Simulation summary

Compound, Symmetry, Case, Theory, Remark, Result, measured
Pb4Pt, #125, -1.5% biaxial strain parallel to (100), SevenNet-0 (machine-learned potential), -, "strain energy per atom 2.377 meV/atom; average in-plane normal stress (+ tensile, − compressive) -0.877 GPa", -
h-magnesium monoxide, -, at a pressure of 16 GPa, DFT (PBEsol), without LO-TO splitting, maximum zone-center phonon frequency (no LO-TO splitting) 612 cm^-1, "MgO (rocksalt, Fm-3m) at ambient pressure: highest zone-centre phonon = 396 cm⁻¹ (single crystal, 300 K, infrared spectroscopic ellipsometry)"
AgCuSn2, #164, -, SevenNet-0 (machine-learned potential), -, single-crystal elastic constant C44 16.97 GPa; Poisson's ratio (Voigt–Reuss–Hill average) 0.417; longitudinal wave velocity of the polycrystalline aggregate 3.155 km s⁻¹; polycrystalline transverse sound velocity 1.190 km s⁻¹; θD^el 144.3 K, -
ordered In0.5Al0.5Sb, #156, -, DFT (PBE), -, cell volume per atom 33.2 Å³ per atom, -